crystal & space group & system & observed & functional & remark & calculated electronic band gap [eV] \\
\hline
monoclinic CrPS$_4$ (chromium thiophosphate) & No. 12 & spin polarization neglected & CrPS4 (C2/m): optical gap 1.4 eV (optical absorption edge) & hybrid DFT (HSE06) & - & 0.2 \\
monoclinic MgHg$_3$Ge$_2$Se$_8$ & No. 5 & +1.6% isotropic strain within the (001) plane & - & AM05 & - & 0.4 \\
rhombohedral ordered In$_{0.8}$Al$_{0.2}$P & No. 160 & - & In0.8Al0.2P (P63mc): band gap 1.8 eV (nanostructure, 300 K, broad cathodoluminescence peak assigned to the shell) & DFT (PBEsol) & - & 0.9 \\
orthorhombic TlCl (thallium(I) chloride) & No. 63 & +0.5% isotropic strain within the (100) plane & unstrained TlCl (CsCl structure, Pm-3m): band gap 3.25 eV (4.2 K, indirect, X6+ to R6-) & DFT (PBE) & - & 2.3 \\
monoclinic CdZnW$_2$O$_8$ & No. 3 & at 20 gigapascals & - & HSE06@PBE & - & 4.6 \\
hexagonal Lu$_2$InGaSe$_6$ & No. 187 & - & - & DFT (PBE) & - & 0.0 \\
AlPO4 & I-4 & -2.25% biaxial strain in the (001) plane & unstrained AlPO4 (phase not stated): optical gap 8.1 eV & GW (G0W0@PBE) & - & 9.1 \\
tetragonal HfO$_2$ (hafnia) & No. 137 & -1% isotropic strain within the (110) plane & unstrained HfO2 (monoclinic, P21/c): band gap 5.8 eV & PW91 & - & 4.7 \\
orthorhombic Ga$_2$AlAs$_3$ & No. 44 & +1.6% isotropic strain within the (001) plane & - & HSEsol & - & 1.4 \\
hexagonal B$_2$NP & No. 187 & at 1.5 gigapascals & - & LAK & - & 0.0 \\
monoclinic BiSbSe$_3$ & No. 9 & -2% isotropic strain within the (100) plane & - & HSE06@PBE & - & 1.1 \\
SrTiO3 & P4mm & - & SrTiO3 (perovskite): band gap 3.2 eV (n-type anode, band-gap light photon energy) & GW (G0W0@PBE) & - & 3.4 \\
rhombohedral RbSbF$_6$ (rubidium hexafluoroantimonate) & No. 148 & - & - & PBE0@PBE & - & 8.3 \\
orthorhombic PbBr$_2$ (lead(II) bromide) & No. 64 & - & PbBr2 (Pnma): optical gap 3.97 eV (8 K, polarized reflectance) & GW (G0W0@LDA) & doubtful: a label or description may not fit the structure that was computed & 3.8 \\
rhombohedral NaBiS$_2$ (sodium bismuth sulfide) & No. 166 & - & NaBiS2 (alloy, Fm-3m): band gap 1.4 eV (nanostructure, optical absorption) & HSE03 & - & 2.0 \\
CaCl2-type CaBr2 & Pnnm & -2.4% biaxial strain in the (100) plane & - & B3LYP & - & 6.2 \\